First-principles data

crystal  symmetry  theory  remark  V/N [Å3/atom]  lab value
Hf₆Fe₂CoN₆  Fmmm  DFT (PBEsol)  -  11.4  -
PdMnNi₃  Imm2  DFT (r2SCAN)  -  12.2  -
ordered Sr₀.₅Ca₀.₅Te₂  P4/nbm  hybrid DFT (HSE06)  -  33.1  -
GaB₄As₄Sb  I4̄  DFT (PBEsol)  -  16.0  -
Zr4SnC2Sb  P-6m2  DFT (PBEsol)  -  17.5  -
SnGe₂Te₃  P3m1  DFT-LDA  -  27.3  -
Hf₆InPb  P6̄m2  DFT-LDA  -  20.6  -
Rh₈CoNi  P2/m  DFT (r2SCAN)  doubtful  13.3  -
Pd3In2Sb  Cmcm  DFT (PBEsol)  -  19.8  -
Si₃C  Cmcm  Tersoff (force field)  doubtful: it relaxed to a cell whose proportions differ from the given one's by over 8%  14.3  -
VNi₂Ga  Fm3̄m  DFT (PBEsol)  -  11.7  volume 12.23 Å³/atom (diffraction)
SmCo₂B₂  I4/mmm  DFT (r2SCAN)  -  12.6  -